{"formula": "tetragonal CuAl₂O₄", "sg": "I4₁/amd, No. 141", "xc": "DFT-PBEsol", "lattice constant a [Å]": 5.717, "lattice constant c [Å]": 8.081}
{"formula": "Sr3Bi2", "sg": "R-3c", "case": "Sn substituting for Bi, 1 in 12", "xc": "DFT-r2SCAN", "lattice constant a [Å]": 8.616, "lattice constant c [Å]": 21.61, "mean distance from the doped site to its 6 nearest neighbours [Å]": 3.369, "change in volume per atom [%]": -0.171}
{"formula": "Ta₃Al", "case": "(010)-oriented film, approximately 10 Å thick, indexed in the unit cell of the ordered structure", "xc": "DFT-PBEsol", "lattice constant a [Å]": 4.657, "lattice constant b [Å]": 6.164, "mean distance to the nearest neighbour [Å]": 2.743, "height between the outermost atoms [Å]": 7.193}
{"formula": "stibnite Sb₂S₃", "xc": "r2SCAN+rVV10", "lattice constant a [Å]": 11.47, "lattice constant b [Å]": 3.839, "lattice constant c [Å]": 11.21, "experimental value": "a = 11.305, b = 3.836, c = 11.223 Å (225 K, diffraction, on the paper's own axes)"}
{"formula": "tetragonal Ag₃Cu₂", "sg": "P4/mmm, No. 123", "case": "Pd_Ag (next to 12 Ag), 1-in-24 replacement", "xc": "DFT-r2SCAN", "lattice constant a [Å]": 2.861, "lattice constant c [Å]": 18.19, "mean distance from the doped site to its 12 nearest neighbours [Å]": 2.875, "change in volume per atom [%]": -0.433}
{"formula": "Na2PdH4", "sg": "I4/mmm", "case": "Ag substituting for Pd, 1 in 4", "xc": "DFT-r2SCAN", "lattice constant a [Å]": 5.292, "lattice constant c [Å]": 6.496, "mean distance from the doped site to its 4 nearest neighbours [Å]": 1.736, "change in volume per atom [%]": 0.449}
{"formula": "triclinic Ge₂Si", "sg": "P1, No. 1", "case": "C_Ge (site 2 of 8), 1-in-16 replacement", "xc": "DFT-r2SCAN", "lattice constant a [Å]": 3.863, "lattice constant b [Å]": 6.380, "lattice constant c [Å]": 10.24, "mean distance from the doped site to its 4 nearest neighbours [Å]": 2.057, "change in volume per atom [%]": -5.183}
{"formula": "orthorhombic NaLi₂AsO₄", "sg": "Pmn2₁, No. 31", "xc": "DFT-r2SCAN", "lattice constant a [Å]": 6.994, "lattice constant b [Å]": 5.179, "lattice constant c [Å]": 5.026}
{"formula": "antifluorite Mg₂C", "xc": "DFT-HSE06", "lattice constant a [Å]": 5.414, "density [g/cm³]": 2.537, "mean distance to the nearest neighbour [Å]": 2.344, "shortest distance between two atoms [Å]": 2.344, "experimental value": "density 2.503 g/cm³ (cubic)"}
{"formula": "V4Mo3Co", "sg": "P4/mmm", "xc": "DFT-PBEsol", "lattice constant a [Å]": 3.013, "lattice constant c [Å]": 11.85}
{"formula": "rhombohedral ordered Sn₀.₂₅Ge₀.₇₅", "sg": "R3̄m, No. 166", "xc": "DFT-r2SCAN", "lattice constant a [Å]": 4.180, "lattice constant c [Å]": 40.98}
{"formula": "Ca2MnI6", "case": "Co substituting for Mn in a sheet, 1 in 4", "xc": "DFT-r2SCAN", "lattice constant a [Å]": 7.606, "height between the outermost atoms [Å]": 3.454, "mean distance from the doped site to its 6 nearest neighbours [Å]": 2.853, "change in area per atom [%]": -0.491}